Within HSE06+D3, AlGa₃S₄Cl₄ (space group No. 8) (remark: doubtful) is found to have a hole mass (harmonic mean over directions) of 1.076 m_e.

Within HSE06, NbCo₄B₂ (space group No. 65) (ferromagnetic order) (remark: doubtful: it includes the strain energy of another functional's geometry) is found to have a formation energy of -0.2 eV per atom.

CO₂-III (biaxial ε_∥ = +2.25%, (010) plane) was studied in r2SCAN+D3(BJ), where its volume equals 14 Å³ per atom. Measurements on unstrained CO2 (Pa-3) find a volume of 14.82 Å³/atom (150 K, diffraction).

Cr₃Pt₄ (space group No. 139) (at the lattice parameters of Cr₃Rh₄) was studied in PBEsol, where its density of states within about 0.2 eV of the Fermi level equals 1.059 states/eV per atom.

Within r²SCAN, Pd₅AuSb (space group No. 123) is found to have a formation energy of -0.3 eV per atom.

Within SOGGA, Sc₄AsTe₂Se (space group No. 139) is found to have a formation energy of -1.3 eV per atom.

Within HSE06+D3(BJ), C₁₄H₁₈Br₂N₂Pd (space group No. 2) (at 4 GPa) (remark: doubtful) is found to have a hole mass (harmonic mean over directions) of 3.674 m_e.

Within PBEsol, PdPt₃Se₈ (space group No. 148) (+2.4% equibiaxial strain in (0001), other strain components zero) is found to have a density of states within about 0.4 eV of the Fermi level of 0.624 states/eV per atom, an energy relative to the unstrained cell of 17.10 meV/atom and a mean in-plane stress, positive in tension of 5.571 GPa.

Cd₄GeSiO₈ (space group No. 10) was studied in SevenNet-l3i5+D3(BJ) (machine-learned potential), where its volume equals 11 Å³ per atom.

Within HSE06, SnPtS₃Te (space group No. 156) (remark: doubtful: it includes the strain energy of another functional's geometry) is found to have a formation energy of -0.2 eV per atom.

Within r²SCAN, Ti₃Mo₂Al (space group No. 123) (at 4 GPa) is found to have a calculated band gap of 0.0 eV.

Within PBEsol, CdAg₃ (space group No. 63) is found to have a density of states within about 0.2 eV of the Fermi level of 0.221 states/eV per atom and an energy relative to the Pm-3m structure of 12.97 meV/atom.

Ga₃Se₂S (space group No. 156) (biaxial ε_∥ = -1.5%, (0001) plane) was studied in TASK, where its mean electron effective mass equals 0.61 electron masses.

Y₂BiS₂ (space group No. 139) was studied in r²SCAN, where its density of states within about 0.2 eV of the Fermi level equals 0.434 states/eV per atom.

Ca₃WO₆ (space group No. 225) was studied in HSE06@PBE, where its calculated band gap equals 4.6 eV. As measured, Ca3WO6 (P21/c) has a band gap of 3.6 eV (powder, diffuse reflectance).

Within r2SCAN-L, TaMoRuNi₅ (space group No. 25) (remark: doubtful: it includes the strain energy of another functional's geometry) is found to have a formation energy of -0.1 eV per atom.